Calculations on wurtzite Al₀.₆₇Sc₀.₃₃N containing 2.08 at.% gadolinium relative to total cations (stress-free, one quasi-random Al31Sc16GdN48 cell) with r2SCAN (remark: not checked against measurements) yield a lattice parameter a of 3.280 Å and a lattice parameter c of 5.024 Å.
Calculations on NiAl (Pm3̄m) (under a constant hydrostatic pressure of 4 GPa) with r2SCAN yield a lattice parameter a of 2.840 Å. In the lab, NiAl (B2, Pm-3m) at ambient pressure shows a = 2.887 Å.
Calculations on zinc blende Al0.75Sc0.25N with Y on 2.08% of the cation sites (stress-free, one quasi-random Al35Sc12YN48 cell) with r2SCAN (remark: not checked against measurements) yield a lattice parameter a of 4.515 Å.
Calculations on tetragonal ZrH₂ with RPBE yield a lattice parameter a of 3.551 Å and a c of 4.454 Å. As measured, it has a = 3.527, c = 4.476 Å (body-centred tetragonal, X-ray diffraction).
Calculations on wurtzite Al0.67Sc0.33N with Hf on 6.25% of the cation sites and compensating vacancies on 2.08% of the cation sites (stress-free, one quasi-random Al28Sc16Hf3N48 cell) with LDA (remark: not checked against measurements) yield a lattice parameter a of 3.297 Å and a lattice parameter c of 4.850 Å.
Calculations on vacancy-compensated Ba-doped Pca2₁ Hf₀.₅Zr₀.₅O₂, Ba on 3.12% of cation sites and vacancies on 1.56% of O sites ((111) film at -2% biaxial strain, one quasi-random Zr16Hf15BaO63 cell) with r2SCAN+rVV10 (remark: not checked against measurements) yield a lattice parameter a of 5.225 Å, a unit-cell parameter b of 5.007 Å and a lattice parameter c of 5.051 Å.
With PBEsol, we obtain for delta′-NbN a lattice parameter a of 2.959 Å and a c of 5.507 Å. Experimentally, it has a = 2.968, c = 5.535 Å (δ', anti-NiAs type, nominal formula, NbNx).
Calculations on polar orthorhombic (Pca21) HfO₂ with Sn on 6.25% of the cation sites ((111) film at +2% biaxial strain, one quasi-random Hf30Sn2O64 cell) with r2SCAN (remark: not checked against measurements) yield a lattice parameter a of 5.320 Å, a unit-cell parameter b of 5.064 Å and a lattice parameter c of 5.091 Å.
With PBEsol, we obtain for polar orthorhombic (Pca21) ZrO2 with Sr on 3.12% of the cation sites and Ta on 6.25% of the cation sites (stress-free, one quasi-random Zr29Ta2SrO64 cell) (remark: not checked against measurements) a lattice parameter a of 5.264 Å, a unit-cell parameter b of 5.056 Å and a lattice parameter c of 5.080 Å.
With RPBE, we obtain for CrB-type YSi a lattice parameter a of 4.3102 Å, a b-axis lattice constant of 10.6399 Å and a c of 3.8672 Å. Measurements on it find a = 4.25, c = 3.83 Å (on the paper's own axes).
Calculations on layered hexagonal (held flat) AlN with Hf on 8.33% of the cation sites and C on 8.33% of the anion sites (stress-free, one quasi-random Al44Hf4C4N44 cell) with r2SCAN+rVV10 (remark: not checked against measurements) yield a lattice parameter a of 3.334 Å and a lattice parameter c of 4.237 Å.
Calculations on o-HfO₂ (Pca21) with 6.25 cation % Y filled layer by layer into adjacent cation planes stacked along [001] and compensating vacancies at 1.56% of the O positions (stress-free, Hf30Y2O63 cell) with r2SCAN (remark: not checked against measurements) yield a lattice parameter a of 5.256 Å, a unit-cell parameter b of 5.048 Å and a lattice parameter c of 5.085 Å.
With PBEsol, we obtain for Pca21-phase ZrO₂ doped with 6.25% Gd and 3.12% Ce (cation-site basis) and containing 1.56% compensating O vacancies (O-site basis) (stress-free, one quasi-random Zr29Gd2CeO63 cell) (remark: not checked against measurements) a lattice parameter a of 5.275 Å, a unit-cell parameter b of 5.084 Å and a lattice parameter c of 5.115 Å.
Calculations on Pt₂Sn₃ (P6₃/mmc) with r2SCAN yield a lattice parameter a of 4.370 Å and a c of 13.059 Å. When it is measured, a = 4.34, c = 12.96 Å (D5_b (Pt2Sn3 type)).
With r2SCAN, we obtain for HfIr₃ (Pm3̄m) a lattice parameter a of 3.9425 Å. Measurements on HfIr3 (Pm-3m) find a = 3.926 Å (diffraction).
With r2SCAN, we obtain for zinc blende AlN with Mg on 33.3% of the cation sites and V on 16.7% of the cation sites (stress-free, one quasi-random Al24Mg16V8N48 cell) (remark: not checked against measurements) a lattice parameter a of 4.493 Å.
With r2SCAN+rVV10, we obtain for the Ruddlesden–Popper (RP) compound Ba₂ZrO₄ ((001) film at -2% biaxial strain, space group I4/mmm, the ideal Ruddlesden-Popper cell's axes a ≤ b) (remark: not checked against measurements) a lattice parameter a of 4.099 Å, a b lattice parameter of 4.099 Å, a c of 13.628 Å, a V_f.u. of 114.47 Å^3 and an average inter-octahedral bond angle at the shared anions of 180.0 deg.
Calculations on h-BN-like Al₀.₆₇Sc₀.₃₃N with 16.7% B substitution on the cation sublattice, layers constrained to be planar (clamped to the wurtzite phase's (0001) plane at -2% biaxial strain, one quasi-random Al24Sc16B8N48 cell) with LDA (remark: not checked against measurements) yield a lattice parameter a of 3.135 Å and a lattice parameter c of 4.760 Å.
Calculations on CaHfO₃ perovskite ((111) film at -2% biaxial strain, space group P21/c, pseudocubic axes a ≤ b ≤ c) with PBEsol (remark: not checked against measurements) yield a lattice parameter a of 3.920 Å, a b lattice parameter of 3.966 Å, a c of 3.966 Å, a V_f.u. of 61.59 Å^3, an average inter-octahedral bond angle at the shared anions of 145.1 deg and a maximum deviation of the cell angles from 90° of 2.1 deg.
Calculations on CrSi2-type HfSn₂ with r2SCAN yield a lattice parameter a of 5.505 Å and a c of 7.639 Å. Measurements on it find a = 5.482, c = 7.611 Å (polycrystal, powder X-ray diffraction).
Calculations on wurtzite GaN co-doped with Zn (12.5% of cation sites) and Mo (4.17% of cation sites) (stress-free, one quasi-random Ga40Zn6Mo2N48 cell) with r2SCAN (remark: not checked against measurements) yield a lattice parameter a of 3.208 Å and a lattice parameter c of 5.204 Å.
Calculations on zinc blende AlN co-doped with 16.7% Ca and 16.7% Zr on the cation sites (stress-free, one quasi-random Al32Ca8Zr8N48 cell) with LDA (remark: not checked against measurements) yield a lattice parameter a of 4.568 Å.
Calculations on LaPd (Cmcm) with r2SCAN yield a lattice parameter a of 3.9721 Å, a b-axis lattice constant of 11.115 Å and a c of 4.6434 Å. Measurements on LaPd (Cmcm) find a = 3.947, b = 11.036, c = 4.663 Å (Guinier powder diffraction, on the paper's own axes).
Calculations on vacancy-compensated Be-doped Pca2₁ ZrO₂, Be on 3.12% of cation sites and vacancies on 1.56% of O sites ((111) film at 0% biaxial strain, one quasi-random Zr31BeO63 cell) with PBEsol (remark: not checked against measurements) yield a lattice parameter a of 5.260 Å, a unit-cell parameter b of 5.066 Å and a lattice parameter c of 5.052 Å.
With r2SCAN+rVV10, we obtain for zinc blende AlN co-doped with 25% Zn and 25% Ti on the cation sites (stress-free, one quasi-random Al24Zn12Ti12N48 cell) (remark: not checked against measurements) a lattice parameter a of 4.471 Å.
With r2SCAN, we obtain for vacancy-compensated Sc-doped Pca2₁ ZrO₂, Sc on 6.25% of cation sites and vacancies on 1.56% of O sites ((111) film at 0% biaxial strain, one quasi-random Zr30Sc2O63 cell) (remark: not checked against measurements) a lattice parameter a of 5.272 Å, a unit-cell parameter b of 5.066 Å and a lattice parameter c of 5.115 Å.
With LDA, we obtain for wurtzite GaN containing 33.3 at.% indium relative to total cations ((0001) film at -3% biaxial strain, one quasi-random Ga32In16N48 cell) (remark: not checked against measurements) a lattice parameter a of 3.170 Å and a lattice parameter c of 5.410 Å.
With r2SCAN, we obtain for La₂MgCu₂ (P4/mbm) a lattice parameter a of 7.977 Å and a c of 3.878 Å. As measured, it has a = 7.921, c = 3.963 Å (diffraction).
Calculations on wurtzite AlN containing 8.33 at.% gadolinium relative to total cations ((0001) film at -2% biaxial strain, one quasi-random Al44Gd4N48 cell) with r2SCAN (remark: not checked against measurements) yield a lattice parameter a of 3.109 Å and a lattice parameter c of 5.109 Å.
Calculations on Ge-doped o-ZrO₂ (Pca2₁) at 6.25% of the cation sites, with the dopants layered in successive adjacent cation planes perpendicular to b (stress-free, Zr30Ge2O64 cell) with r2SCAN (remark: not checked against measurements) yield a lattice parameter a of 5.305 Å, a unit-cell parameter b of 5.063 Å and a lattice parameter c of 5.088 Å.
With r2SCAN, we obtain for wurtzite-type AlN doped with hafnium on 2.08% of the cation sites and carbon on 2.08% of the anion sites (stress-free, one quasi-random Al47HfCN47 cell) (remark: not checked against measurements) a lattice parameter a of 3.125 Å and a lattice parameter c of 4.973 Å.
With LDA, we obtain for an anatase cell of 16 TiO₂ units with beryllium replacing 1 of the titanium atoms and 2 H in the interstices (lowest arrangement found, stress-free, space group P1, the ideal anatase cell's axes a ≤ b) (remark: not checked against measurements) a lattice parameter a of 3.733 Å, a b lattice parameter of 3.749 Å, a c of 9.479 Å, a V_f.u. of 33.17 Å^3 and a maximum deviation of the cell angles from 90° of 0.4 deg.